Computed values

formula & symmetry & measured & functional & remark & volume [Å³/atom] \\
\hline
InCuF$_{4}$ & C2/m & - & PBE+U+D3(BJ) & doubtful & 14.3 \\
ordered CdS$_{0.5}$Se$_{0.5}$ & R-3m & - & PW91 & - & 22.2 \\
NbPbO$_{3}$ & Pm-3m & - & r2SCAN & - & 13.4 \\
W2MoS3O6 & Cmmm & - & PBEsol & - & 18.2 \\
cubic PtBaAs & - & - & PET-OMat-S (machine-learned potential) & - & 26.6 \\
InNbScC & P6$_{3}$mc & - & PBE & - & 17.0 \\
Ti$_{2}$SnSr$_{3}$O$_{9}$ & Cmmm & - & MACE-MPA-0+D3(BJ) (machine-learned potential) & - & 12.5 \\
TaSTe & F-43m & - & PBE & - & 25.1 \\
TaKO$_{3}$ & R-3 & TaKO3 (Pm-3m): volume 12.69 Å³/atom (298 K, diffraction) & PW91 & - & 15.7 \\
ordered TiGa$_{0.25}$Al$_{0.75}$ & Pmmm & - & MACE-MPA-0 (machine-learned potential) & - & 16.0 \\
ordered Al$_{0.25}$In$_{0.75}$ & I4/mmm & - & PBE & - & 25.2 \\
MgZnSi2N4 & Pc & - & PET-OMAD-S (machine-learned potential) & - & 10.5 \\
ordered Si$_{0.5}$Ge$_{0.5}$ & Imm2 & - & r2SCAN & - & 22.5 \\
zircon-type YAsO$_{4}$ & I4$_{1}$/amd & volume 12.40 Å³/atom (diffraction) & PBEsol & - & 13.1 \\
tetragonal Pt$_{2}$Si & - & volume 15.49 Å³/atom (diffraction) & PBEsol & - & 15.3 \\
L12 MnPt3 & Pm-3m & volume 14.80 Å³/atom (diffraction) & LDA & - & 14.1 \\